Simulation summary

[TM] CoPd5 (P-62m, hexagonal), uud state: total magnetic moment per atom = 0.23 Bohr magnetons per atom
[DFT-r2SCAN] NbWCu2Al4 (C222, orthorhombic), chemically ordered, C222: density of states within about 0.4 eV of the Fermi energy = 0.556 states/eV per atom, relative energy vs. C2 ordering = 1.077 meV/atom
[DFT-HSE06] Pb2ScBiO6 (Fm-3m, cubic): effective mass of electrons = 0.38 m0
[MACE-MPA-0 (machine-learned potential)] ordered Sc0.5Ga0.25Al0.25N (I-4, tetragonal): single-crystal elastic constant C44 = 76.95 GPa, νH = 0.342, polycrystalline P-wave velocity = 7.186 km/s, shear sound speed (polycrystalline) = 3.518 km/s, θD^el = 502.8 K
[r2SCAN+D3(BJ)] C4H12P10S8 (P-1, triclinic): mh* (harmonic average over directions) = 0.783 m0, Hill shear modulus = 10.05 GPa, isotropic Young's modulus in the Voigt–Reuss–Hill (VRH) scheme = 24.62 GPa, νH = 0.224
[DFT-HSE06] Ti2Al7 (Fmmm, orthorhombic): density of states within about 0.2 eV of the Fermi energy = 0.380 states/eV per atom
[rMS-RPBEl] Bi2SO5 (P1, triclinic): computed minimum direct energy gap = 2.806 eV
[MVS] Ag2HgSiSTe3 (Cm, monoclinic): effective mass of electrons = 0.21 m0
[r2SCAN+SOC] Ca2Pt2Li (Immm, orthorhombic): mean atomic volume = 20.7 Å^3/atom
[DFT-PBEsol] Lu5BiS4 (Immm): computed band gap Eg = 0.00 eV
[MACE-MPA-0 (machine-learned potential)] In4GaB2As7 (Imm2, orthorhombic): θD^el = 246.1 K
[DFT-r2SCAN] Ti3Al (P63/mmc), -1% biaxial strain in the (11-20) plane: strain energy per atom = 2.306 meV/atom, average in-plane stress (tensile positive) = -2.307 GPa
[r2SCAN+rVV10] VScO3 (P63/mmc, hexagonal): largest local magnetic moment (spin contribution) = 1.894 Bohr magnetons
[OFR2] Ti5Ge (P-62m, hexagonal) (remark: doubtful: it includes the strain energy of another functional's geometry): formation energy per atom = -0.23 eV per atom
[MACE-MPA-0 (machine-learned potential)] Rh2CoNiAl4 (P4/mmm): formation energy per atom = -0.85 eV per atom
[rev-vdW-DF2] C11H8BrN3O (P-1, triclinic), at p = 4 GPa (remark: doubtful): effective mass of electrons = 2.37 m0
[DFT-PBEsol] L12 Ni3In, strained +4.5% in shear between [001] and [110]: total magnetic moment per atom = 0.17 Bohr magnetons per atom
[DFT-PBEsol] TaNb2CN2 (P3m1, trigonal): mean atomic volume = 10.8 Å^3/atom
[r2SCAN0] ordered Al0.5Ga0.5Te (Cm, monoclinic): computed band gap Eg = 2.22 eV
[DFT-r2SCAN] Sn3GeTe4 (Cmmm): mean atomic volume = 30.8 Å^3/atom
[MS-B86bl] Sc4RuCo (I422), at 4 GPa: density of states within about 0.2 eV of the Fermi energy = 0.948 states/eV per atom
[DFT-PBEsol] Ca4Ni4AlCd (Pmmm, orthorhombic): formation energy per atom = -0.24 eV per atom
[PET-OMAD-S+D3(BJ) (machine-learned potential)] Ba4BiTe2Br (I4/mmm): bulk modulus B0 = 33 GPa
[DFT-r2SCAN] CuGaSe2 (P42/m): mean atomic volume = 27.5 Å^3/atom [expt.: CuGaSe2 (I-42d): volume 21.76 Å³/atom (293 K, diffraction)]
[DFT-HSE06] Mo3IrPtAl3 (R3, rhombohedral): density of states within about 0.4 eV of the Fermi energy = 0.604 states/eV per atom
[DFT-r2SCAN] MgNiGa (I4mm, tetragonal): θD^el = 391.8 K
[vdW-DF2] Sc4PtNi2Sn (R-3m): formation energy per atom = -0.69 eV per atom
[DFT-r2SCAN] Hf4BP3 (Pm-3m): unit cell dimension a = 5.132 Å, ρ = 10.05 g/cc, ⟨dNN⟩ = 2.566 Å, shortest P–X distance (X in the first shell) = 2.566 Å, maximum first-shell P–neighbour separation r_max = 2.566 Å
[HSE06+D3(BJ)] C6H2F4 (P21/c, monoclinic) (remark: doubtful): mh* (harmonic average over directions) = 2.744 m0
[r2SCAN+D3(BJ)] C14H24Sn2 (C2/m, monoclinic): formation energy per atom = -0.04 eV per atom
[MS-PBEl] NpIr2Si2 (P4/nmm, tetragonal), +1.5% axial strain in the [001] direction (remark: not the ground state): density of states within about 0.2 eV of the Fermi energy = 0.995 states/eV per atom, spin polarization near the Fermi level = 52.80 %, largest local magnetic moment (spin contribution) = 3.422 Bohr magnetons, strain energy per atom = 2.354 meV/atom, σ_uniaxial (tensile > 0) = 3.070 GPa
[HSEsol+SOC] 2H-TaS2, +2.4% [1-100] uniaxial strain, lateral dimensions fixed: density of states within about 0.2 eV of the Fermi energy = 0.521 states/eV per atom